TaNbReS6 in Cm by rev-vdW-DF2 => formation energy per atom -1.0 eV per atom
AgGaS2 in P3m1 by HSE => calculated minimum direct energy gap 2.123 eV, hole eff. mass (directional harmonic avg.) 0.527 m0 [observed: AgGaS2 (I-42d): band gap = 2.75 eV (298 K)]
HfAl2F8 in C2/m by GLLB-SC (remark: doubtful) => m_e* 8.81 m0
SiSb4Te7 in P-3m1, (0001)-plane biaxial strain: +2.4%, cell clamped out of plane by DFT-LDA => calculated minimum direct energy gap 0.237 eV
MnCr2TiSe6 in R3 by MS0 => maximum site-projected spin moment 4.241 μB
tetragonal bilayer Ruddlesden–Popper La3Ni2O7 by r2SCAN+rVV10 => magnetic moment per atom 0.2 μB per atom
Mg7Tl in P-6m2 by r²SCAN => theoretical density 3.453 g/cm³, average nearest-neighbor distance 3.146 Å, a 6.382 Å, c lattice constant 5.106 Å, avg. NN distance at the Tl site (12 neighbors) 3.178 Å
Pd6Cu in C2/m by r²SCAN => avg. NN distance at the Cu site (12 neighbors) 2.717 Å
Na2BaSrB2O6 in Cm, (100)-plane biaxial strain: +2%, cell clamped out of plane by r²SCAN (remark: doubtful) => hole eff. mass (directional harmonic avg.) 2.523 m0
ordered Cs1.5Rb0.5Se in P-4m2 by r²SCAN => hole eff. mass (directional harmonic avg.) 2.145 m0
Ir3Ni3Ge2Si2 in Cm by GGA-PBEsol => density of states within about 0.2 eV of the Fermi energy 0.586 states/eV per atom
MgY2Ni4Ge3 in P-4m2 by PET-OMat-S (machine-learned potential) => compression modulus 109 GPa
C6H15Cl3CuN2O in Pna21 by B1WC => calculated band gap 2.7 eV
Zr6IrSe2 in P-62m by SevenNet-l3i5 (machine-learned potential) => C44 51.94 GPa, Poisson's ratio (Voigt–Reuss–Hill average) 0.370, longitudinal wave velocity of the polycrystalline aggregate 4.524 km/s, shear sound speed (polycrystalline) 2.055 km/s, Debye temperature from elastic constants 252.9 K
Lu3NbO7 in Pnma by MACE-MPA-0 (machine-learned potential) => minimum optical phonon frequency ω_min at the Γ point (imaginary modes negative) 42.89 cm⁻¹
Heusler UNi2In, +3.6% isotropic strain within the (001) plane by DFT-LDA => V/N 16 A^3/atom
SnBiTe3 in R-3 by PBEsol+D3(BJ) => V/N 32 A^3/atom
Ti5Ni2Si2Ge2 in P3m1 by r²SCAN => formation energy per atom -0.3 eV per atom
Fe3Sn in Pm-3n by r²SCAN => calculated band gap 0.0 eV
YNi2TaO6 in R3 by TASK (remark: doubtful) => m_e* 3.82 m0
Ca3VN3 in Cmcm by r²SCAN => V/N 16 A^3/atom [observed: volume = 16.04 Å³/atom (diffraction)]
Ni2CuAl4 in C2/m by r²SCAN => formation energy per atom -0.3 eV per atom
2H-NbS2, uniaxial strain ∥ [1-100]: +0.75% by MS1 => density of states within about 0.2 eV of the Fermi energy 0.891 states/eV per atom
YSc2As3 in I4/mmm, on the lattice of YSc2Sb3 by GGA-PBEsol => C33 67.35 GPa, C44 36.21 GPa, Poisson's ratio (Voigt–Reuss–Hill average) 0.135, longitudinal wave velocity of the polycrystalline aggregate 4.228 km/s, shear sound speed (polycrystalline) 2.747 km/s, Debye temperature from elastic constants 302.9 K
VCr4Mo2 in R-3m by GGA-PBEsol => V/N 13 A^3/atom
Co2FeSi in Fm-3m by HSEsol => compression modulus 239 GPa
Ba3RhC3N3 in P63/m, uniaxial strain ∥ [11-20]: -0.8% by r²SCAN => m_e* 0.72 m0
Ti2CoAl3 in Cmmm by vdW-DF-C09 => density of states within about 0.2 eV of the Fermi energy 0.943 states/eV per atom, maximum site-projected spin moment 0.022 μB
UPd2Ga3 in P6/mmm by PET-OMat-S (machine-learned potential) (remark: not the ground state) => formation energy per atom -0.4 eV per atom
Ga2S3 in I41md, -1% uniaxial strain along [001] by r²SCAN (remark: doubtful) => m_e* 0.32 m0
YRh2P2 in P4/nmm, uniaxial strain ∥ [001]: -1% by r²SCAN => V/N 16 A^3/atom
AgCuSnTe3 in P21/m by SevenNet-l3i5 (machine-learned potential) => V/N 27 A^3/atom